CrBiO₃ (Pm3̄m, no. 221), fixed TiBiO₃ cell by WC → electronic DOS in a window of about ±0.2 eV centered on the Fermi energy 0.217 states/eV per atom, spin polarization near the Fermi level 72.07 %, max. atomic spin moment ms 2.228 μ_B; vs measured: unstrained CrBiO3 (C2/c): ordered moment = 2.55 μB (for Cr, by neutron diffraction)
CdMnTe₂ (Cm, no. 8), (001)-plane biaxial strain: +2% by SevenNet-0 (machine-learned potential) → volume per atom 34.8 Å³/atom
VAu₃ (Pm3̄m, no. 221) by SOGGA → frequency of the lowest Γ-point optical mode (negative values denote imaginary frequencies) 86.79 cm^-1
Ba3Cr2O8 (R-3m), +0.75% biaxial strain in the (10-10) plane by PBEsol → electronic DOS in a window of about ±0.4 eV centered on the Fermi energy 0.398 states/eV per atom, spin polarization near the Fermi level 97.98 %, max. atomic spin moment ms 0.700 μ_B, elastic strain energy 0.706 meV per atom, mean in-plane stress σ∥ (positive = tensile) 0.977 GPa
Sr₃PbHf₂O₉ (P3̄m1, no. 164) by HSE06 → computed min. direct gap 4.992 eV, median of the optical transition energies 9.688 eV
TlCuCdS₂ (P2/c, no. 13) by PBEsol → isotropic shear modulus μ (Hill approximation) 9.59 GPa, aggregate Young's modulus Y (VRH) 26.09 GPa, Hill-averaged Poisson ratio 0.360, speed of sound (longitudinal, polycrystalline) 2.663 km/s, shear sound speed (polycrystalline) 1.244 km/s
Cr₈Co (I4/mmm, no. 139), +1.2% [100] uniaxial strain by r2SCAN → net spin moment 0.36 μB per atom
HfZrO4 (I41/a) by MS2 → volume per atom 11.1 Å³/atom
La₂Ni₂O₇ (Fd3̄m, no. 227) by HSE06 → bulk modulus K 184 GPa
PdAgCuO4 (Imma), +1% biaxial strain in the (001) plane by r2SCAN → computed band-gap energy 0.00 eV
Cs2BiF6 (Fm-3m) by r2SCAN → cell parameter a 9.284 Å, D_calc 4.888 g/cc, ⟨dNN⟩ 2.393 Å
CaAgTeF (P4/nmm, no. 129) by HSE06 → computed band-gap energy 2.16 eV